PdPtSn2S8 (P-1, triclinic), +3.6% isotropic strain within the (100) plane / r2SCAN+D3(BJ) / lattice constant a: 5.809 Å / lattice constant b: 7.431 Å / lattice constant c: 7.432 Å / density: 5.111 g/cm³ / mean distance to the nearest neighbour: 2.445 Å / shortest distance from S to its first shell of neighbours: 2.404 Å
ZnAl2Se4 (I-42m, tetragonal), +2% isotropic strain within the (110) plane / HSE06 / calculated band gap: 2.8 eV; vs measured: unstrained ZnAl2Se4 (I-4): band gap = 3.52 eV (13 K, optical energy gap)
ScLuO3 (P-6m2, hexagonal) / r2SCAN+D3(BJ) / formation energy: -3.6 eV/atom
Co2As2O7 (C2/m, monoclinic), under 15 GPa pressure / PBEsol+SOC / calculated band gap: 0.0 eV
ZrSb2 (I4/mcm, tetragonal) / MS-B86bl / formation energy: -0.6 eV/atom
Ag, +2% uniaxial strain parallel to [110] / r²SCAN / density: 10.30 g/cm³ / mean distance to the nearest neighbour: 2.895 Å / shortest distance from Ag to its first shell of neighbours: 2.895 Å / longest distance from Ag to its first shell of neighbours: 2.960 Å / mean transverse strain: -0.713 %; vs measured: unstrained Ag (Fm-3m): density = 10.5 g/cm³ (pure)
HgS (Pmmn, orthorhombic) / GGA-PBEsol / lowest optical phonon at the zone centre (negative if imaginary): 18.03 cm⁻¹
Hf3SnC (Pm-3m) / GGA-PBEsol / formation energy: -0.5 eV/atom
CuPd (P-6m2) / HSE06 (remark: doubtful: it includes the strain energy of another functional's geometry) / formation energy: -0.2 eV/atom; vs measured: CuPd (Pm-3m): formation enthalpy = -25.3 kJ/mol
Sr2MnO3 (Immm, orthorhombic), using the Sr2CuO3 cell parameters / r²SCAN / net magnetic moment: 0.6 μB/atom
Au2CuVTe4 (P-42m, tetragonal) / HISS / elastic Debye temperature: 157.7 K
YLuV2Se8 (I-4, tetragonal) / HSE06 / density: 5.607 g/cm³ / mean distance to the nearest neighbour: 2.383 Å / lattice constant a: 6.355 Å / lattice constant c: 14.63 Å / mean distance from Y to its 8 nearest neighbours: 2.991 Å / mean distance from Lu to its 8 nearest neighbours: 2.961 Å
W2RuCu (Cmmm, orthorhombic) / LDA (VWN) / density of states within about 0.2 eV of the Fermi level: 0.598 states/eV per atom
KCaScF6 (P-6, hexagonal) / GGA-PBEsol / lowest optical phonon at the zone centre (negative if imaginary): 75.05 cm⁻¹ / mean electronic relative permittivity: 2.621 / long-wavelength refractive index (mean over directions): 1.619 / birefringence (extraordinary less ordinary index): 0.041
Br2ICl (C2/m) / TPSSh / calculated band gap: 2.1 eV
Ba5AsP7 (Cm), on the lattice of Ca5AsP7 / HSE06 / calculated smallest direct gap: 0.933 eV
Sr2Y2CuAgSe6 (Amm2, orthorhombic) / MACE-MPA-0 (machine-learned potential) / volume: 25 Å³/atom
LiNbO3-type MgSiO3, under 6 GPa pressure / revTPSS / calculated band gap: 5.9 eV; vs measured: MgSiO3 (enstatite, Pbca) at ambient pressure: band gap = 8.8 eV (300 K, normal-incidence specular reflectance)
CdHg3Te4 (I-42m, tetragonal), under 3 GPa pressure / Stillinger-Weber (force field) / lowest optical phonon at the zone centre (negative if imaginary): 56.40 cm⁻¹
BaSrScNbO6 (Cm, monoclinic), -0.5% isotropic strain within the (001) plane / PET-MAD-S 1.6 (machine-learned potential) / volume: 13 Å³/atom
Ru2PtNi (Cmmm, orthorhombic) / GGA-PBEsol / Poisson's ratio (Hill average): 0.282 / longitudinal speed of sound in a polycrystal: 5.926 km/s / transverse speed of sound in a polycrystal: 3.267 km/s / elastic Debye temperature: 459.1 K
MgCd4ZnO6 (Pm, monoclinic) / HSE06 / density: 4.886 g/cm³ / mean distance to the nearest neighbour: 2.043 Å / lattice constant a: 5.959 Å / lattice constant b: 6.063 Å / lattice constant c: 5.977 Å / β of the conventional cell: 90.79 °
Zn2SnSiAs2P2 (P1, triclinic) / LDA (remark: doubtful: it includes the strain energy of another functional's geometry) / energy of mixing from Zn2SnSiAs4 and Zn2SnSiP4 in the I-4 structure: 3.753 meV/atom
Mg2HgZn2Te5 (R3m, rhombohedral) / GGA-PBEsol / lowest optical phonon at the zone centre (negative if imaginary): 18.91 cm⁻¹
HfTi2N (Cmmm) / LDA / density of states within about 0.2 eV of the Fermi level: 0.411 states/eV per atom / mean Fermi velocity: 3.841 10⁵ m/s
WNbC2 (R3m, rhombohedral) / TM / volume: 11 Å³/atom
theta-MnN, +2.4% isotropic strain within the (001) plane / WC / density of states within about 0.4 eV of the Fermi level: 0.425 states/eV per atom / largest spin moment on one atom: 3.148 μB; vs measured: unstrained MnN (θ, tetragonally distorted rocksalt, I4/mmm): ordered moment = 3.3 μB (for Mn, 298 K, neutron powder diffraction)
chalcopyrite CuBSe2, -3% isotropic strain within the (100) plane / r²SCAN / energy relative to the unstrained cell: 15.01 meV/atom / mean in-plane stress, positive in tension: -4.855 GPa
Cu6Ge2S (P-62m, hexagonal), using the Pd6Ge2S cell parameters / r²SCAN (remark: doubtful) / mean distance to the nearest neighbour: 2.539 Å
MgTe (R3m, rhombohedral) / r²SCAN / lattice constant a: 4.576 Å / lattice constant c: 33.56 Å / density: 3.731 g/cm³ / mean distance to the nearest neighbour: 2.799 Å / shortest distance from Te to its first shell of neighbours: 2.797 Å / longest distance from Te to its first shell of neighbours: 2.803 Å; vs measured: MgTe (wurtzite, P63mc): density = 3.85 g/cm³
Cu2GeSe2Te (Imm2, orthorhombic) / PET-MAD-S 1.6 (machine-learned potential) / shear modulus (Hill average): 25.42 GPa / Young's modulus (Hill average): 66.88 GPa / Poisson's ratio (Hill average): 0.315 / longitudinal speed of sound in a polycrystal: 4.038 km/s / transverse speed of sound in a polycrystal: 2.097 km/s / elastic Debye temperature: 244.9 K
HgSnZn2Te4 (I-4) / HSE06 / formation energy: -0.3 eV/atom